DFT results

rhombohedral ScGeSbSe4 (R3m), +1.6% biaxial strain in the (0001) plane | r2SCAN+rVV10 | a-axis lattice constant 3.963 Å | cell parameter along the c axis 39.29 Å | D_calc 5.175 g/cc | mean nearest-neighbour (NN) spacing 2.702 Å | shortest Sb–neighbor distance in the first coordination shell 2.753 Å | maximum first-shell Sb–neighbour separation r_max 3.083 Å
orthorhombic CdHg3S4 (cadmium mercury sulfide) (Pmm2) | Stillinger-Weber (force field) | energy per atom referenced to the I-42m atomic arrangement 0.008 meV atom⁻¹
Hf4Pd5In (P4/mmm) | r2SCAN-L | electronic density of states near the Fermi level (within about 0.2 eV) 0.770 states/eV per atom
orthorhombic MoSnS4 (molybdenum tin sulfide) (Pmmn) | r2SCAN-L (remark: doubtful: it includes the strain energy of another functional's geometry) | formation energy per atom -0.42 eV atom⁻¹
orthorhombic FeCu2 intermetallic (Fmmm) | PET-OMat-S (machine-learned potential) (remark: not the ground state) | formation energy per atom 0.11 eV atom⁻¹
ZnHg4Se2Te3 (I-4m2), +1% biaxial strain in the (001) plane, other dimensions held | r2SCAN | mean nearest-neighbour (NN) spacing 2.723 Å | shortest Se–neighbor distance in the first coordination shell 2.722 Å | maximum first-shell Se–neighbour separation r_max 2.724 Å
tetragonal Sr2STe (P4/nmm) | PBEsol (remark: doubtful: the cell is unstable against strain in DFT) | elastic modulus C11 -100.6 GPa | elastic modulus C12 171.5 GPa | elastic modulus C13 18.86 GPa | elastic modulus C33 51.92 GPa | elastic modulus C44 1.81 GPa
Sc3Rh2Ag3 (P-62m), on the lattice of Sc3Co2Ag3 | r2SCAN | bulk elastic modulus 139 GPa
orthorhombic SnGe2Pb2 (Imm2) | SevenNet-0 (machine-learned potential) (remark: doubtful: it relaxed to a cell whose proportions differ from the given one's by over 8%) | average volume per atom 33.9 Å³/atom
Hf3B2N (P-3m1) | PBEsol | electronic density of states near the Fermi level (within about 0.2 eV) 0.246 states/eV per atom
orthorhombic Ga2In4AsSb5 (Pmm2) | MACE-MPA-0 (machine-learned potential) | Debye temperature from elastic constants 199.9 K
cubic RbKZnTe (rubidium potassium zinc telluride) (F-43m), on the lattice of RbKHgTe | PET-MAD-S 1.6 (machine-learned potential) | Hill-averaged shear modulus G_H 8.20 GPa | VRH-averaged elastic modulus E 20.83 GPa | elastic modulus C11 23.03 GPa | elastic modulus C12 11.09 GPa | elastic modulus C44 10.15 GPa | VRH Poisson's ratio 0.270
orthorhombic Rb2MnF4 (rubidium manganese fluoride) (Fmmm) | PBEsol | formation energy per atom -2.54 eV atom⁻¹
tetragonal HfTi4W5 intermetallic (P4/mmm) | HSE06 | calculated band gap E_g 0.00 eV
rhombohedral MnTiF6 (manganese titanium fluoride) (R-3) | PBEsol | average volume per atom 14.5 Å³/atom
orthorhombic Pb4SSe2Te (Cccm) | LDA | average volume per atom 28.3 Å³/atom
tetragonal Sr2HfNiO6 (strontium hafnium nickel oxide) (P4/mmm), P4/mmm order with 67% unlike pairs | PBEsol | electronic density of states near the Fermi level (within about 0.4 eV) 0.686 states/eV per atom | energy per atom referenced to the Fm-3m atomic arrangement 33.83 meV atom⁻¹
tetragonal TiPt2Al intermetallic (P4/mmm) | optB88-vdW | electronic density of states near the Fermi level (within about 0.2 eV) 0.755 states/eV per atom | average v_F 3.392 10⁵ m/s
triclinic C18H4F4N4S4 (P-1), at 2 GPa | rVV10 | average volume per atom 10.9 Å³/atom; vs measured: C18H4F4N4S4 (P-1) at ambient pressure: volume 12.15 Å³/atom (93 K, diffraction)
monoclinic C5H4N2O2 (P21/m), at 2 GPa | rVV10 | calculated min. direct gap 2.615 eV
La2InSi2 (C2/m) | PET-OMAD-S (machine-learned potential) (remark: without LO-TO splitting) | highest phonon wavenumber at q = 0 (without LO–TO splitting) 411 cm⁻¹
rhombohedral CaIn2GeO6 (R-3) | HSE06 | average volume per atom 13.3 Å³/atom
monoclinic Pd2SeS3 (P21), -1.6% biaxial strain in the (001) plane | HSE06 | calculated band gap E_g 1.10 eV
CaNi3SiGe3O12 (R-3) | MS1 | magnetic moment 0.00 μB per atom